Calculated properties

r2SCAN+D3(BJ)-ATM predicts that O₂Zr (0 1 0) [C2/m, no. 12] (7.4 Å film) has a calculated direct band gap of 4.059 eV. Experiment gives bulk O2Zr (monoclinic, P21/c) a smallest direct gap of 5.3 eV (electron energy loss spectroscopy).
N12-SX predicts that the (11-20) surface of Mg4ZnSe5 [R3m] (8.3 Å film) has a calculated direct band gap of 3.606 eV.
HISS+SOC predicts that the (11-20) surface of MgHg3S3Se [R3m] (6.3 Å film) has a calculated direct band gap of 2.362 eV.
PBEsol predicts that Pb₄Se₃Te [Imm2, no. 44] (remark: doubtful: the gap is so narrow that the bands may be crossed or inverted) has a calculated direct band gap of 0.020 eV.
BEEF-vdW predicts that O₄SrTe (0 1 0) [P2/c, no. 13] (12.1 Å film) has a calculated direct band gap of 1.665 eV.
HSE06 gives AgGaS₂ (1 0 0) [Pmn2₁, no. 31] (7.8 Å film) a calculated direct band gap of 2.756 eV. In the lab, bulk AgGaS2 (I-42d) shows a band gap of 2.7 eV (300 K, thermal gap).
HSE06 gives CsH₄KPd (1 0 0) [I-4m2, no. 119] (6.1 Å film) a calculated direct band gap of 4.128 eV.
HSE06 gives the (010) surface of La2ScInO6 [P21/c] (8.5 Å film) a calculated direct band gap of 4.065 eV.
HSE06 gives F₂Hg [Fm-3m, no. 225] a calculated direct band gap of 2.895 eV.
N12 gives Cd3SnSe4 [I-42m] a calculated direct band gap of 1.585 eV.
HISS gives the (100) surface of Cd2Zn3SSe4 [C2] (18.2 Å film) a calculated direct band gap of 2.051 eV.
HSE06 predicts that CdSeTeZn (0 1 0) [Cc, no. 9] (8.6 Å film) has a calculated direct band gap of 2.410 eV.
BEEF-vdW predicts that the (100) surface of Na2PtTe2 [Cmc21] (7.8 Å film) has a calculated direct band gap of 1.042 eV.
vdW-DF-C09 gives AsAu₂RbS₄ [I222, no. 23] a calculated direct band gap of 1.638 eV.
PBEsol gives AlN₄ScY₂ (0 1 0) [C2/m, no. 12] (8.1 Å film) a calculated direct band gap of 0.616 eV.
HSE06 predicts that SSe₂Zn₃ (0 1 0) [Cc, no. 9] (17.6 Å film) has a calculated direct band gap of 2.805 eV.
LDA gives O₃SrTc [C2/m, no. 12] a calculated direct band gap of 0.371 eV.
HISS predicts that the (010) surface of K2Cd3SnP4 [Cm] (4.3 Å film) has a calculated direct band gap of 1.835 eV.
HSE06 gives GeSc₂Te₄ (0 0 1) [P-1, no. 2] (19.2 Å film) a calculated direct band gap of 0.954 eV.
HSE06 predicts that the (010) surface of Sc2Ag2SnS6 [C2/m] (11.2 Å film) has a calculated direct band gap of 1.994 eV.
GW (G0W0 from r2SCAN) predicts that the (11-20) surface of HgAlSCl [P3m1] (5.4 Å film) has a calculated direct band gap of 5.895 eV.
PBEsol gives CuIrS₂ [C2/m, no. 12] a calculated direct band gap of 0.624 eV.
HSE06 gives AlAs₂B (1 0 0) [P-4m2, no. 115] (16.4 Å film) a calculated direct band gap of 1.157 eV.
HSE06 predicts that InO₄Ta (0 0 1) [C2/m, no. 12] (19.9 Å film) has a calculated direct band gap of 4.492 eV.
HSE06 gives Cs2MgI4 [I4/mmm] a calculated direct band gap of 3.831 eV.
r2SCAN+rVV10 gives BrF₆K [R-3m, no. 166] a calculated direct band gap of 4.073 eV.
r2SCAN gives Br₃ClMgRb₂ (1 0 0) [Immm, no. 71] (7.5 Å film) a calculated direct band gap of 4.470 eV.
HSE06+D3 gives a 2D sheet of I₆Li₂Se [R-3, no. 148] (2 layers) a calculated direct band gap of 2.576 eV.
LDA gives CuH₂K (1 1 0) [C2/m, no. 12] (16.6 Å film) a calculated direct band gap of 1.601 eV.
HSE12s gives Hf₃S₄SeTe [Cm, no. 8] a calculated direct band gap of 0.856 eV.
r2SCAN predicts that the (010) surface of In4GaP4As [Imm2] (4.1 Å film) has a calculated direct band gap of 1.587 eV.
PBEsol predicts that Ba₂SeTe (1 1 0) [P4/mmm, no. 123] (6.8 Å film) has a calculated direct band gap of 1.857 eV.